With revTPSS, we obtain for anticotunnite dimagnesium germanide a density of states within about 0.4 eV of the Fermi level of 0.203 states/eV per atom.
Calculations on Al4Se3S3 in Cm (+0.5% uniaxial strain along [001]) with evGW0@PBEsol yield a computed band gap of 2.51 eV.
With optB88-vdW, we obtain for Nb2Mo3N5 in P-6m2 (constrained to the W2Mo3N5 lattice) a density of states within about 0.2 eV of the Fermi level of 0.376 states/eV per atom.
With PET-OMat-S (machine-learned potential), we obtain for Y4TiAl5 in P4/mmm an elastic constant C44 of 65.09 GPa and a Poisson's ratio (Hill average) of 0.299.
Calculations on C15 NbCr2 in Fd-3m with WC yield a density of states within about 0.2 eV of the Fermi level of 1.175 states/eV per atom.
Calculations on ordered Ba0.75Ca0.25 in P-6m2 with r2SCAN yield a formation energy of 0.07 eV per atom.
Calculations on LaBi2O4Br in P4/mmm with PBEsol yield a formation energy of -2.03 eV per atom.
Calculations on Ge3C in P-3m1 with r2SCAN yield a density of states within about 0.2 eV of the Fermi level of 0.140 states/eV per atom, a shear modulus (Hill average) of 57.62 GPa, a Young's modulus (Hill average) of 144.1 GPa, an elastic constant C11 of 155.6 GPa, an elastic constant C12 of 65.99 GPa and an elastic constant C13 of 44.78 GPa.
With r2SCAN, we obtain for Na2WO4 (sodium wolframate) in Fd-3m a computed band gap of 5.59 eV.
Experimentally, MnCu2SiS4 (Pmn21) has an ordered moment of 4.1 μB (for Mn, give or take 0.1, at 2 K, by neutron diffraction, on a powder). Calculations on MnCu2SiS4 in Pmn2_1 with HLE17 yield a largest spin moment on one atom of 4.491 μB.
With r2SCAN, we obtain for AlGa3O4 in C2 a lattice constant a of 5.098 Å, a lattice constant b of 8.246 Å, a lattice constant c of 5.101 Å, a density of 4.714 g/cm³, a mean distance to the nearest neighbour of 1.909 Å and a β of the conventional cell of 99.59 °.
Calculations on Pt8Cu in I4/mmm with PET-OMat-S (machine-learned potential) yield a shear modulus (Hill average) of 57.00 GPa, a Young's modulus (Hill average) of 157.9 GPa, an elastic constant C11 of 318.8 GPa, an elastic constant C12 of 165.0 GPa, an elastic constant C13 of 204.1 GPa and an elastic constant C33 of 273.9 GPa.
With r2SCAN, we obtain for KNbTe2 in P-6m2 (remark: without LO-TO splitting) a highest zone-center phonon of 254 cm⁻¹.
With r2SCAN+SOC, we obtain for KSr4 in R-3m a volume of 59.0 Å³ per atom.
With r2SCAN, we obtain for SrAcGaO4 in I4mm a static dielectric constant of 22.1.
Calculations on orthorhombic tritantalum pentanitride with HSE03+SOC yield a computed smallest direct gap of 2.288 eV.